Calculated properties

crystal; symmetry; case; theory; remark; maximum zone-center phonon frequency (no LO-TO splitting) [cm^-1]; measured
rock-salt GaN; -; +2% uniaxial strain along [001]; GGA-PBEsol; without LO-TO splitting; 275; unstrained GaN (F-43m): highest zone-centre phonon = 552 cm⁻¹
Ge2N2O; Cmc2_1; +2% uniaxial strain along [010]; GGA-PBEsol; without LO-TO splitting; 880; -
KRbAuBr3Cl; Pm; -; SevenNet-l3i5 (machine-learned potential); without LO-TO splitting; 241; -
MgZr2Zn; P4mm; -; MACE-MPA-0 (machine-learned potential); without LO-TO splitting; 206; -